Simulation summary

Crystal & Space group & Method & Remark & Result & experimental value \\
\hline
SmPd2Ga & Pnma & r2SCAN meta-GGA & - & E_form -0.92 eV/atom & - \\
Fe5(PO4)4 & P-1 & r2SCAN+U & without LO-TO splitting & highest optical phonon frequency at Γ 1168 cm^-1 & - \\
Heusler Cu2HfAl & Fm-3m & r2SCAN meta-GGA & - & E_form -0.37 eV/atom & - \\
gadolinium zirconate & Fd-3m & derived from Berry phases for the Born charges (r2SCAN) & - & largest principal component of the Born dynamical charge on zirconium 6.03 e & - \\
In2Ga3As3S3 & P31m & r2SCAN meta-GGA & - & atomic volume 24.6 Å3/atom & - \\
wolframite-type MnMoO4 & P2/c & Meep, on r2SCAN+U with the gap of HSE06 & - & WGP extinction ratio at 365 nm 12.9 dB; wire-grid polarizer transmittance at 365 nm 75 % & - \\
SbSiTe3 & R-3 & r2SCAN+D4 & - & bulk modulus K 23 GPa & - \\
TiVTc2(221) surface & Fm-3m & r2SCAN meta-GGA & - & specific surface energy 3.15 J/m² & - \\
gamma-indium sesquiselenide & - & r2SCAN+rVV10 & - & E_form -0.67 eV/atom & In2Se3 (R3m): formation enthalpy = -275.8 kJ/mol (recommended value from an assessment of experiments) \\
gold diantimonide & Pa-3 & r2SCAN meta-GGA & - & atomic volume 25.5 Å3/atom & volume = 24.60 Å³/atom (diffraction) \\
rhombohedral ZnIn2S4 & R3m & HSE06 hybrid DFT & - & calculated smallest direct gap 1.10 eV & band gap = 2.86 eV (single crystal, optical absorption at room temperature) \\
GaPO4 & I-4 & HSE06 hybrid DFT & - & calculated band gap 6.79 eV & GaPO4 (P3121): band gap = 7.1 eV \\